1. Co3Rh in Pmm2, No. 25, +1.5% uniaxial strain along [001]: GGA-PBE volume per atom 11.9 Å3/atom
2. TiMnO4 in Cmmm, No. 65: DFT-LDA (remark: not the ground state) volume per atom 9.5 Å3/atom
3. MoTiN2 in Pmma, No. 51: GGA-PBE volume per atom 9.9 Å3/atom
4. Ti2W3 in Fmmm: GGA-PBE volume per atom 16.2 Å3/atom
5. Ca2BrI3 in P3m1, No. 156: SevenNet-l3i5+D3(BJ) (machine-learned potential) volume per atom 37.4 Å3/atom
6. Nb5Ta2TiC4 in P3m1, No. 156: GGA-PBEsol volume per atom 13.6 Å3/atom
7. TiZrSe4 in Pmmn, No. 59: GGA-PBE volume per atom 28.8 Å3/atom; vs measured: TiZrSe4 (P2/m): volume = 23.13 Å³/atom (diffraction)
8. TaZrSe4 in P2/m: PBE+D3(BJ) volume per atom 22.4 Å3/atom
9. Pt2NiCu3 in P-3m1, +1% biaxial strain in the (0001) plane: EAM (force field) volume per atom 12.6 Å3/atom
10. AlGaAu6F12 in R-3m, No. 166, at 5 GPa: GGA-PBEsol volume per atom 13.2 Å3/atom
11. TaN in P-62m, No. 189: LAK volume per atom 11.7 Å3/atom; vs measured: volume = 11.34 Å³/atom (diffraction)
12. SnPbSTe in R3m, No. 160: MACE-MPA-0 (machine-learned potential) volume per atom 30.6 Å3/atom
13. TaTiGe2 in Pmm2, No. 25: GGA-PBEsol volume per atom 16.1 Å3/atom
14. BP in R-3m, No. 166: SevenNet-0 (machine-learned potential) volume per atom 11.8 Å3/atom; vs measured: BP (F-43m): volume = 11.77 Å³/atom (diffraction)
15. Ga4PAs2Sb in Cm, No. 8: GGA-PBE volume per atom 25.0 Å3/atom
16. tetragonal TiPbO3 in P4mm, No. 99, -0.8% uniaxial strain along [110]: PET-OMat-S+D3(BJ) (machine-learned potential) volume per atom 13.0 Å3/atom; vs measured: unstrained TiPbO3 (P4mm): volume = 12.67 Å³/atom (158 K, diffraction)